DFT results

We ran LDA on wurtzite zinc monosulfide (#186) (ε_[11-20] = -1%, uniaxial) and found that its average volume per atom is 19 Å³/atom. Experiment gives unstrained ZnS (P63mc) a volume of 19.81 Å³/atom (diffraction).
We ran WC on Ag<sub>2</sub>ZnSiSe<sub>4</sub> (#5) (atomic ordering with C2 symmetry) (remark: doubtful: it includes the strain energy of another functional's geometry) and found that its E − E(I-4 ordering) is 90.12 meV/atom.
When the Fe-Ru compound FeRu (#123) (ε_[100] = +1%, uniaxial) is calculated with SevenNet-l3i5 (machine-learned potential), the lowest Γ-point phonon frequency excluding acoustic modes (imaginary reported as negative) is 107.0 cm^-1.
When the Au-Cu-Sn compound AuCuSn<sub>8</sub> (#21) (under biaxial strain of +0.5% in the (001) plane) is calculated with SevenNet-l3i5 (machine-learned potential), the average volume per atom is 26 Å³/atom.
We ran GGA-PBE on thortveitite-type indium pyrosilicate and found that its theoretical electronic band gap is 2.5 eV.
We ran EAM (force field) on the Co-Cu-Al compound CoCuAl<sub>2</sub> (#123) and found that its elastic tensor component C<sub>11</sub> is 135.5 GPa, its elastic tensor component C<sub>12</sub> is 12.23 GPa, its elastic tensor component C<sub>13</sub> is 79.58 GPa, its elastic tensor component C<sub>33</sub> is 100.2 GPa and its elastic tensor component C<sub>44</sub> is 62.50 GPa.
We ran r²SCAN+rVV10 on Hf<sub>2</sub>V<sub>2</sub>Si<sub>3</sub>Ge (#6) (remark: doubtful: it includes the strain energy of another functional's geometry) and found that its formation energy from the elements is -0.5 eV/atom.
We ran WC on ordered In<sub>0.5</sub>Al<sub>0.5</sub>N (#122) ((001) plane strained biaxially by +3.6%, remaining dimensions unchanged) and found that its theoretical lowest direct band-gap energy E<sub>dir</sub> is 1.034 eV. In the lab, In0.5Al0.5N (alloy, wurtzite, P63mc) shows an optical gap of 2.56 eV (film, sputtered on sapphire, degenerate n-type 10^20-10^21 cm-3, Burstein-Moss shifted).
We ran PET-OMAD-S+D3(BJ) (machine-learned potential) on NaLiTaNbO6 (R3) and found that its average volume per atom is 11 Å³/atom.
We ran GGA-PBEsol on lithium metaniobate (#12) ((001) plane strained biaxially by +1%, remaining dimensions unchanged) (remark: doubtful) and found that its effective mass of electrons is 3.85 mₑ.
When TaSi<sub>4</sub>C<sub>3</sub>Ge<sub>2</sub> (#156) is calculated with optB86b-vdW, the theoretical electronic band gap is 0.0 eV.
We ran LDA on a 2D sheet of ScTeCl (uniaxial ΔL/L<sub>0</sub> = +3.6% along the in-plane direction orthogonal to a shortest lattice vector) and found that its lowest Γ-point phonon frequency excluding acoustic modes (imaginary reported as negative) is 26.14 cm^-1.
We ran r²SCAN on Na2MnP2O7 (Imma) and found that its maximum local spin moment is 4.540 μB.
We ran GGA-PBEsol on GeBi2Se2Te2 (Imm2) and found that its volumetric mass density is 7.067 g/cm3, its average nearest-neighbor distance ⟨d<sub>NN</sub>⟩ is 2.763 Å, its cell parameter a is 5.844 Å, its b is 6.074 Å, its c is 11.97 Å and its average nearest-neighbor distance at the 6-coordinate Bi site is 3.027 Å.
When the Ni-Mn-Hg compound Ni<sub>2</sub>MnHg (#225) (cell parameters taken from Ni<sub>2</sub>MnIn) is calculated with GGA-PBEsol (remark: without LO-TO splitting), the top zone-centre optical mode is 230 cm^-1.
We ran GGA-PBEsol on the strontium scandium tantalum oxide Sr<sub>2</sub>ScTaO<sub>6</sub> (#38) ([001]–[100] shear strain: +3.6%) (remark: doubtful: the cell may not be fully relaxed) and found that its average nearest-neighbor distance ⟨d<sub>NN</sub>⟩ is 2.124 Å, its smallest first-neighbour distance of tantalum is 1.942 Å and its distance from Ta to its farthest first-shell neighbor is 2.032 Å.